Computed values

Crystal, Symmetry, System, Method, Remark, Result, lab value
InNaH4, Cmcm, -, PET-MAD-S 1.6+D3(BJ) (machine-learned potential), without LO-TO splitting, ω_max(Γ) 1746 1/cm, -
ZnN2F2, C2/m, -, HSE06+D3(BJ), -, computed energy band gap 7.27 eV, -
Cu2MgGeTe2Se2, Fmm2, -, DFT (PBEsol), -, compression modulus 56 GPa, -
CuAgLaY, F-43m, -, PET-OMat-S (machine-learned potential), without LO-TO splitting, ω_max(Γ) 122 1/cm, -
ZnHg3CdTe5, R3m, -, r2SCAN meta-GGA, -, lowest zone-center optical phonon frequency (negative if imaginary) 16.79 1/cm, -
ordered Cd0.5Hg0.5O, I-42d, -, DFT-LDA, doubtful: it includes the strain energy of another functional's geometry, E_form -0.80 eV/atom, -
Ca4S3Se, P4/mmm, -, r2SCAN meta-GGA, -, lowest zone-center optical phonon frequency (negative if imaginary) 76.91 1/cm; average high-frequency dielectric constant 4.712; polarization-averaged long-wavelength refractive index 2.171; optical anisotropy Δn (ne − no) -0.003, -
BeMgCd2S2Se2, Pm, -, OFR2, -, effective mass of electrons 0.20 m_0, -
RuNb3, Fm-3m, at 5 GPa, HISS, -, computed energy band gap 0.00 eV, -
gallium niobate (GaNbO4), C2/m, -, DFT (PBEsol), -, static relative permittivity 15.8, -
HCoO2, Cmc21, -, r²SCAN+rVV10, -, V/N 7.8 Å3/atom, HCoO2 (P63/mmc): volume 7.77 Å³/atom (diffraction)
Ga2AuLa3, P4/mmm, -0.75% biaxial strain in the (001) plane, DFT-LDA, -, DOS near EF (about ±0.2 eV) 0.827 states/eV per atom; E_strain 0.752 meV per atom; mean in-plane normal stress in the tension-positive convention -0.422 GPa, -
ZnBeI4, I222, -, rVV10, -, V/N 35.8 Å3/atom, -
Zn2SrCs2Se4, C2/m, -, r2SCAN meta-GGA, -, average high-frequency dielectric constant 4.536; polarization-averaged long-wavelength refractive index 2.130, -
CdScLaMg, F-43m, +2% uniaxial strain along [100], DFT (PBEsol), -, V/N 25.8 Å3/atom, -
Mg4CsPAs2, P4/mmm, -2% biaxial strain in the (100) plane, r2SCAN meta-GGA, -, E_strain 5.053 meV per atom; mean in-plane normal stress in the tension-positive convention -1.591 GPa, -
PdIrO4, Cmmm, "+2.25% biaxial strain in the (001) plane, other dimensions held", AM05, -, DOS near EF (about ±0.2 eV) 0.856 states/eV per atom; maximum site-projected spin moment 0.000 μ_B, -
NiIr4, R-3m, -2% biaxial strain in the (0001) plane, DFT (PBEsol), -, V/N 13.1 Å3/atom, -
Ir7Mo, Fm-3m, -, DFT (PBEsol), -, compression modulus 378 GPa, -
ZnHg3S2Te2, Amm2, -, HSE06 hybrid DFT, -, computed energy band gap 0.36 eV, -
ZnMg2SSe2, Cmc21, -, WC, doubtful: it includes the strain energy of another functional's geometry, E_form -1.09 eV/atom, -
BaTe, Pm-3m, -1% biaxial strain in the (001) plane, PET-OMAD-S (machine-learned potential), -, V/N 35.8 Å3/atom, unstrained BaTe (Fm-3m): volume 42.62 Å³/atom (diffraction)
Li2H6SO3, Amm2, -, HSE06+D3, doubtful: the cell and its end members may not have kept one structure, mixing energy relative to LiH3O2 and LiH3S2 in the C2/m structure 17.02 meV per atom, -
MgNa2SiS4, I-42m, -, DFT (PBEsol), -, E_form -1.12 eV/atom, -